Task: estimate the DFT (r2SCAN) result for ordered Mg0.25Zn0.75Te0.75Se0.25 (space group Amm2, no. 38).
Answer: volume 28.3 Å3/atom

Task: estimate the PBEsol+DMFT result for CrPb4 (space group Im-3m, no. 229) (remark: not the ground state).
Answer: max. long-lived d moment (PM state) 3.912 Bohr magnetons and maximum equal-time d-shell moment 4.067 Bohr magnetons

Task: estimate the PET-OMat-S (machine-learned potential) result for wurtzite cadmium sulfide (-1.5% uniaxial strain along [1-100]).
Answer: total energy per atom referenced to zero strain 0.874 meV atom⁻¹ and uniaxial tensile stress (negative in compression) -0.708 GPa

Task: estimate the r2SCANh result for ordered CdS0.25Se0.75 (space group Pm, no. 6) (-0.8% biaxial strain in the (001) plane).
Answer: calculated energy gap 1.72 eV

Task: estimate the PET-OMat-S (machine-learned potential) result for CsErS2 (space group R-3m, no. 166) (+2.4% biaxial strain in the (0001) plane).
Answer: total energy per atom referenced to zero strain 8.907 meV atom⁻¹ and average of the two in-plane principal stresses (tension taken as positive) 2.001 GPa

Q: What does hybrid DFT (HSE06) give for Cd5Se3Te2 (space group Imm2)?
A: The calculated minimum direct energy gap is 1.304 eV.
In the lab, CdSe0.6Te0.4 (hexagonal, P63mc) shows a band gap of 1.55 eV (film, optical absorption).

Q: What does HSEsol give for MgCd3Zn2O6 (space group P3m1, no. 156)?
A: The calculated minimum direct energy gap is 1.307 eV.

Q: What does DFT (r2SCAN) give for Ti2RuAl (space group Immm, no. 71)?
A: The λ_ep is 0.501 and the mean free path l_e of conduction electrons at room temperature is 3.889 nm.

Q: What does hybrid DFT (HSE06) give for ordered GeS0.2Se0.4Te0.4 (space group R3m, no. 160) (+2% biaxial strain in the (0001) plane, other dimensions held)?
A: The calculated minimum direct energy gap is 0.947 eV, the total energy per atom referenced to zero strain is 7.361 meV atom⁻¹ and the average of the two in-plane principal stresses (tension taken as positive) is 2.317 GPa.

Q: What does DFT (PBEsol) give for ordered Hf0.5Zr0.5RuSb (space group P-4m2, no. 115) (+1.2% uniaxial strain along [110])?
A: The volume is 20.5 Å3/atom.

Q: What does MGGAC give for Cs2CaMnBr6 (space group P-3m1, no. 164)?
A: The magnetic moment is 0.50 μ_B/atom.

Q: What does hybrid DFT (HSE06) give for LaCrO4 (space group I41/a)?
A: The magnetic moment is 0.17 μ_B/atom.

Q: What does DFT (PBEsol) give for magnesium pyrovanadate (Mg2V2O7) (space group C2/m, no. 12)?
A: The lowest ω_opt(Γ) (< 0 if imaginary) is 75.41 cm^-1, the ε_∞ (isotropic average) is 4.416 and the directionally averaged long-wavelength refractive index is 2.101.

Q: What does HISS give for MoNi2 (space group P6/mmm)?
A: The volume is 11.7 Å3/atom.

Q: What does mBEEF give for RuIrNi2Si8 (space group P4/mmm, no. 123)?
A: The density of states within about 0.4 eV of the Fermi energy is 0.275 states/eV per atom.

Q: What does DFT (r2SCAN) give for ordered YTe0.5Se0.5 (space group P4mm, no. 99)?
A: The volume is 26.9 Å3/atom.